Simulation summary

## FeNi₅ (Cmmm)
r²SCAN results
shear modulus: 105 GPa
E: 271 GPa

## As₃Cd₄Na (R3̄m)
r²SCAN results
average volume per atom: 24.6 A^3/atom
measured: volume = 24.12 Å³/atom (200 K, diffraction)

## Bi₅Cu₄S₁₀ (C2/m), gap: HSE06
Meep, on r2SCAN results
best focus (BF) difference between two pitches on the photomask: 7.7 nm
dense L/S contrast of the mask: 94.6 %

## Rh2UO6 (P42/mnm)
Boltzmann equation in r2SCAN results
off-diagonal share of the lattice thermal conductivity at 300 K from r2SCAN Boltzmann transport: 1.43 %
highest-to-lowest directional ratio of lattice thermal conductivity κl at 300 K obtained by solving the BTE with r2SCAN force constants: 1.12
smallest eigenvalue of the κL tensor at 300 K (r2SCAN-BTE): 21.01 W m⁻¹ K⁻¹
average phonon linewidth-to-frequency ratio at 300 K from the Boltzmann transport equation with r2SCAN: 0.70 %
orientation-averaged phonon thermal conductivity at 300 K from r²SCAN Boltzmann transport calculations: 21.82 W m⁻¹ K⁻¹
mean phonon thermal conductivity κph at 300 K and 50 nm grain size calculated with the r2SCAN functional: 9.2 W m⁻¹ K⁻¹